Simulation summary

| compound | space group | case | functional | remark | result | experiment |
|---|---|---|---|---|---|---|
| Sr5Bi3 | P63/mcm | +1.5% uniaxial strain along [1-100] | GGA-PBEsol | - | density of states within about 0.4 eV of the Fermi level 0.334 states/eV per atom; energy relative to the unstrained cell 1.612 meV/atom; uniaxial stress, positive in tension 0.943 GPa | - |
| hexagonal Gd2O3 | - | -4.5% uniaxial strain along [1-100] | optB86b-vdW+U | - | largest spin moment on one atom 6.841 μB | - |
| TiPdSi | F222 | - | SevenNet-l3i5 (machine-learned potential) | - | volume 15 Å³ per atom | - |
| Au | Im-3m | - | AM05 | - | volume 17 Å³ per atom | Au (Fm-3m): volume 16.96 Å³/atom (diffraction) |
| Fe8CuNi3 | P-3m1 | - | r²SCAN | - | density of states within about 0.4 eV of the Fermi level 0.832 states/eV per atom; spin polarisation near the Fermi level -67.75 %; largest spin moment on one atom 2.921 μB | - |
| trigonal CdAl2SnO6 | P-3m1 | - | LDA | - | elastic constant C44 74.56 GPa; Poisson's ratio (Hill average) 0.338 | - |
| Ni3Zn3Sn2 | Pmm2 | - | MACE-MPA-0 (machine-learned potential) | - | lowest optical phonon at the zone centre (negative if imaginary) 43.46 cm⁻¹ | - |
| Mn3CuN | P-4m2 | - | GGA-PBE | - | density 7.072 g/cm³; mean distance to the nearest neighbour 2.061 Å; lattice constant a 3.877 Å; lattice constant c 7.571 Å; mean distance from the Cu site to its 12 nearest neighbours 2.721 Å | - |
| TiSe2 | - | sheet | GGA-PBEsol | - | density of states within about 0.2 eV of the Fermi level 0.310 states/eV per atom; mean in-plane Young's modulus of the sheet 61.31 N/m | - |
| hexagonal Ge3Si3N8 | P-6 | +2% biaxial strain in the (0001) plane | HSE06@PBE | - | calculated smallest direct gap 3.955 eV | - |
| monoclinic Mn2Fe3 | C2/m | - | r²SCAN | - | density of states at the Fermi level 0.904 states/eV per atom; spin polarisation near the Fermi level 52.02 %; largest spin moment on one atom 2.433 μB | - |
| cubic Cs2PbGeCl6 | Fm-3m | - | WC | - | calculated smallest direct gap 1.211 eV | - |
| trigonal Ba2TiVS6 | P-3m1 | +1.5% uniaxial strain along [11-20] | GGA-PBEsol | - | energy relative to the unstrained cell 0.933 meV/atom; uniaxial stress, positive in tension 1.022 GPa | - |
| monoclinic CuInCl4 | P2/m | - | r²SCAN | doubtful: it includes the strain energy of another functional's geometry | formation energy -1.1 eV per atom | - |
| Al2CS | R3m | +2% uniaxial strain along [11-20], other dimensions held | LDA | - | lowest optical phonon at the zone centre (negative if imaginary) 144.6 cm⁻¹ | - |
| CoAsO3 | R3c | +3% biaxial strain in the (0001) plane | GGA-PBEsol | doubtful | shortest distance from O to its first shell of neighbours 1.931 Å; strain normal to the (0001) plane -2.413 % | - |
| WS2 | - | two-dimensional (2D) nanosheet, +0.5% uniaxial strain along a shortest lattice vector | MACE-MPA-0 (machine-learned potential) | without LO-TO splitting | highest zone-center phonon 420 cm⁻¹ | - |
| trigonal Ga2AlAsSb2 | P3m1 | +1.5% biaxial strain in the (0001) plane, other dimensions held | LDA | - | energy relative to the unstrained cell 5.227 meV/atom; mean in-plane stress, positive in tension 2.061 GPa | - |
| trigonal B2NSb | P3m1 | - | rev-vdW-DF2 | - | density 4.704 g/cm³; mean distance to the nearest neighbour 2.064 Å; lattice constant a 2.745 Å; lattice constant c 25.55 Å; mean distance from the Sb site to its first shell of neighbours 2.599 Å | - |
| hexagonal K3Mo2O7I | P6_3/mmc | - | PET-OMat-S (machine-learned potential) | without LO-TO splitting | highest zone-center phonon 883 cm⁻¹ | - |
| rhombohedral TaNbCo4 | R-3m | no spin | r²SCAN | - | density of states within about 0.4 eV of the Fermi level 1.377 states/eV per atom | - |
| cubic Ge7C | P-43m | - | AM05 | doubtful: it includes the strain energy of another functional's geometry | formation energy 0.3 eV per atom | - |
| 4H-ZnS | P63mc | - | TASK | - | calculated band gap 3.7 eV | band gap 3.85 eV (4H) |
| tetragonal Ag3In4 | I4/mmm | -0.75% uniaxial strain along [001] | MACE-MPA-0 (machine-learned potential) | - | volume 23 Å³ per atom | - |
| Si2GeO6 | C222 | - | r²SCAN | - | electron effective mass 0.54 electron masses | - |
| tetragonal Zr3NbN4 | I4/mmm | - | optB88-vdW | doubtful: it includes the strain energy of another functional's geometry | energy relative to the P4/mmm order 0.122 meV/atom | - |
| ScLuTi2O6 | P-3m1 | +2.4% biaxial strain in the (10-10) plane | GGA-PBE | - | volume 12 Å³ per atom | - |
| tetragonal Ba4PbTi5O15 | P4/mmm | +1.5% biaxial strain in the (001) plane | GGA-PBE | - | strain normal to the (001) plane -1.059 % | - |
| orthorhombic BC2N | P222_1 | at 4 GPa | PW91 | - | calculated band gap 2.2 eV | BC2N (phase not stated) at ambient pressure: band gap 2.1 eV (indirect, high-resolution EELS) |
| matlockite (PbFCl) | P4/nmm | - | GGA-PBEsol | - | lattice constant a 4.068 Å; lattice constant c 7.193 Å; density 7.299 g/cm³; mean distance to the nearest neighbour 2.702 Å | a = 4.09, c = 7.21 Å (matlockite), density 7.05 g/cm³ (tetragonal, 298 K) |
| monoclinic SnGe2SiO8 | Pm | -4.5% uniaxial strain along [010], other dimensions held | GGA-PBEsol | - | calculated smallest direct gap 2.396 eV | - |
| rhombohedral Hf2CN | R-3m | +1% uniaxial strain along [100], other dimensions held | GGA-PBE | - | mean distance to the nearest neighbour 2.296 Å; shortest distance from Hf to its first shell of neighbours 2.290 Å; longest distance from Hf to its first shell of neighbours 2.328 Å | - |